Simulation summary

Within r²SCAN+rVV10, Zn3AsTe2 [P63mc] is found to have a ρ of 5.65 g cm⁻³, a ΔE vs. competing phases of 118 meV per atom, an E_coh of 2.49 eV per atom and a Fermi-level density of states of 0.37 per eV per atom.
Within r2SCAN, the (100) surface of Sc3ZrN4 [Pm-3m] is found to have a surface energy γ of 1.47 J/m^2.
Within RPBE, the (111) surface of AlRhSb [F-43m] is found to have an E_ads of CO (RPBE) of -1.56 eV.
Ni16Si7PoO32 [Cm] was studied in r²SCAN+U, where its mean atomic volume equals 9.8 Å³ per atom.
Within r²SCAN+rVV10, SnGaNi2 [Pmn21] is found to have a shear modulus of 54 GPa and an E of 144 GPa.
TeO3 [Cmcm] was studied in r2SCAN, where its magnetic moment per atom equals 0.00 Bohr magnetons per atom.
Within r²SCAN+rVV10, Cs2AgUBr6 [I4/m] is found to have a B0 of 24 GPa.
Mn11Li5O24 [C2/m] was studied in r²SCAN+U, where its formation energy equals -1.97 eV per atom.
Na3V5O14 [P1] was studied in r2SCAN, where its magnetic moment per atom equals 0.00 Bohr magnetons per atom.
The (010) surface of Cd3S3HCl [Pmn21] was studied in HSE06, as a correction to r²SCAN+rVV10, where its HSE06 ionisation potential (IP) for the lowest-energy facet equals 6.87 eV and its HSE06 electron affinity equals 3.99 eV.
Within r²SCAN+rVV10, the (01-18) surface of BaAlC [R-3m] is found to have a work function of 2.46 eV.
Co4Mn9O26 [P321] was studied in r²SCAN+U+rVV10, where its formation energy equals -1.46 eV per atom.
Ir2NiCo3 [P-62m] was studied in r2SCAN, where its largest local moment equals 2.09 μB, its volume magnetization μ0M equals 1.19 T, its Fermi-level spin polarization magnitude equals 22 % and its FM stabilisation energy against the most favourable competing order equals 101 meV per magnetic atom.
Within r2SCAN, TaHfLaO6 [Pna21] is found to have a mean atomic volume of 13.4 Å³ per atom.
Within r²SCAN+rVV10, Zr4Sc8Cs3O8N8 [Cm] is found to have a ρ of 5.18 g cm⁻³, an E_coh of 6.56 eV per atom and a Fermi-level density of states of 0.121 per eV per atom.
Within r2SCAN, InTa4C3 [P63/mmc] is found to have a ρ of 13.63 g cm⁻³, an E_coh of 7.75 eV per atom and a Fermi-level density of states of 0.33 per eV per atom.
Nb3NiF18 [R32] was studied in r²SCAN+rVV10, where its B0 equals 26 GPa.
ordered Ba0.5Ca0.5Te [R-3m] was studied in an optimally tuned hybrid with spin-orbit coupling, where its calculated band gap equals 2.51 eV.
IrBa2O4 [C2/c] was studied in r2SCAN, where its mean atomic volume equals 16.1 Å³ per atom.
ZnThAsN [R-3m] was studied in HSE06, where its calculated band gap equals 1.39 eV.
Within r2SCAN, RbK2Tl2In2I7 [I4/mmm] is found to have a magnetic moment per atom of 0.00 Bohr magnetons per atom.
Within r2SCAN, the (001) surface of Rb2GeBr4 [Pnma] is found to have a surface energy γ of 0.11 J/m^2.
Within r²SCAN+U+rVV10, monoclinic copper monoxide is found to have a mean atomic volume of 10.3 Å³ per atom. Experiment gives CuO (C2/c) a volume of 9.85 Å³/atom (diffraction).
NaSn2F9 [P-3c1] was studied in r2SCAN, where its calculated band gap equals 4.85 eV.